compound & space group & system & method & remark & result & experimental value \\
\hline
hexavanadium tridecaoxide & #12 & - & r2SCAN+rVV10 & - & elastic constant C33 292 GPa; elastic constant C44 63.5 GPa; elastic constant C66 54.3 GPa & - \\
Nb$_2$Tl$_4$S$_{11}$ & #2 & - & PBE+D3 & D3 may have made this false & lattice constant a 8.099 Å; lattice constant b 8.854 Å; lattice constant c 13.208 Å; cell angle α 71.01 degrees; cell angle β 89.36 degrees; cell angle γ 85.86 degrees & - \\
aluminium oxychloride & #59 & - & HSEsol & - & lattice constant a 3.122 Å; lattice constant b 3.604 Å; lattice constant c 8.325 Å & a = 3.61, b = 3.62, c = 7.67 Å (diffraction, on the paper's own axes) \\
La2MgTiO6 & P21/c & - & HSEsol & - & volume 11.8 Å³/atom & volume 12.10 Å³/atom (diffraction) \\
Zn3As2 & P42/nmc & - & HSE06 & - & formation energy -0.24 eV/atom & formation enthalpy -136 kJ/mol \\
niobium tin carbide MAX phase & - & - & r2SCAN+D3 & - & volume 15.7 Å³/atom & - \\
bismuth telluride chloride & #186 & - & RPBE & - & volume 43.7 Å³/atom & - \\
wurtzite zinc sulphide & - & - & r2SCAN & - & lattice constant a 3.806 Å; lattice constant c 6.245 Å & a = 3.84, c = 6.28 Å (wurtzite) \\
tetragonal neodymium vanadate & - & - & RPBE & - & volume 15.3 Å³/atom & volume 14.39 Å³/atom (diffraction) \\
orthorhombic α-copper thiocyanate & - & - & PBE & - & lattice constant a 6.710 Å; lattice constant b 11.026 Å; lattice constant c 7.270 Å & a = 6.662, b = 10.994, c = 7.224 Å (diffraction, on the paper's own axes) \\
AlB2-type MgB2 & P6/mmm & on the r2SCAN structure & RPA & - & cohesive energy 4.36 eV per atom & cohesive energy 323.3 kcal/mol (derived from the formation enthalpy) \\
rhombohedral boron carbide & #166 & - & MS2 & - & elastic constant C33 562 GPa; elastic constant C44 159 GPa; elastic constant C66 208 GPa & - \\
hexagonal cadmium sulphide & - & - & PBEsol & - & highest phonon at Γ with LO-TO splitting 295 cm⁻¹ & zone-centre LO phonon 305 cm⁻¹ (bulk value, Raman) \\
perovskite gadolinium manganite & - & - & vdW-DF3-opt2 & - & computed band gap 0.00 eV & band gap 1.2 eV (UV-visible absorption) \\
BGSe & #7 & - & BEEF-vdW & - & formation energy -0.89 eV/atom & - \\
Re$_2$P & #62 & - & vdW-DF3-opt2 & - & lattice constant a 5.551 Å; lattice constant b 2.947 Å; lattice constant c 10.070 Å & a = 5.54, b = 2.939, c = 10.04 Å (diffraction, on the paper's own axes) \\
spinel cadmium chromite & #227 & at the r2SCAN+U geometry & r2SCAN+U with independent particles and HSE06's gap, at 589 nm & - & refractive index 2.14; birefringence 0.000 & - \\
indium(III) chloride & #12 & - & PBEsol & - & formation energy -1.18 eV/atom & formation enthalpy -128.4 kcal/mol (298 K) \\
manganese tetraboride & #14 & - & BLYP, Reuss's bound, as under hydrostatic pressure & - & bulk modulus 234 GPa & bulk modulus 254 GPa (monoclinic, Peierls-distorted, synchrotron powder X-ray diffraction in diamond anvil cell) \\
Ba2GdInSe5 & Cmc21 & - & HSE06+D3 & - & formation energy -1.92 eV/atom & - \\
neodymium scandate & #62 & - & r2SCAN+rVV10 & - & formation energy -3.86 eV/atom & - \\
alpha-bismuth tantalate & - & - & revPBE & - & computed band gap 3.08 eV & BiTaO4 (P-1): band gap 3.06 eV (powder, UV-vis diffuse reflectance) \\
InVO4 & Cmcm & - & AM05, Reuss's bound, as under hydrostatic pressure & - & bulk modulus 76 GPa & bulk modulus 69 GPa (powder, synchrotron X-ray diffraction in a diamond-anvil cell) \\
Ca3Fe2Si3O12 & Ia-3d & - & revPBE & - & spin moment of Fe 3.87 μB & - \\